Simulation summary

crystal	symmetry	case	measured	method	remark	result
hexagonal CdTe	-	input geometry: Cmc2_1, No. 36	-	r2SCAN+D3(BJ)	-	energy relative to the wurtzite structure 0.00 meV/atom
NbYO4	P-4m2	-	NbYO4 (C2/c): density 5.52 g/cm³	PBEsol	-	density 6.041 g/cm³; mean distance to the nearest neighbour 2.088 Å; lattice constant a 3.555 Å; lattice constant c 5.346 Å; mean distance from the Y site to its 8 nearest neighbours 2.322 Å
VNbTa2Ti2C6	Amm2	-3% axial strain in the [001] direction	-	r2SCAN	-	volume 10.3 Å³/atom
beta-K2CO3	-	-	K2CO3 (P21/c): volume 15.66 Å³/atom (diffraction)	MACE-MPA-0 (machine-learned potential)	-	volume 16.7 Å³/atom
K6Si2O7	P21/c	at 4 GPa	-	PBE0@PBE	-	calculated smallest direct gap 6.541 eV
Ni4B3	C2/c	-	-	WC	-	density of states within about 0.4 eV of the Fermi level 0.410 states/eV per atom
CuAlCl4	Cmmm	-	-	PET-OMat-S (machine-learned potential)	doubtful: it relaxed to a cell whose proportions differ from the given one's by over 8%	formation energy -1.24 eV/atom
Ru4YLaSb4	C2/m	-	-	MACE-MPA-0 (machine-learned potential)	-	lowest optical phonon at the zone centre (negative if imaginary) 47.16 cm⁻¹
TiN	F-43m	-	TiN (Fm-3m): volume 9.49 Å³/atom (diffraction)	GFN1-xTB (tight binding)	-	volume 10.5 Å³/atom
SnS2	Fd-3m	+2% uniaxial deformation along [110], cell otherwise fixed	-	PBEsol	-	lowest optical phonon at the zone centre (negative if imaginary) 57.31 cm⁻¹
Mo2WN3	P-6m2	-	-	r2SCAN	-	volume 10.0 Å³/atom
NaGe5	P-421m	-2% axial strain in the [110] direction	-	LDA	-	volume 19.8 Å³/atom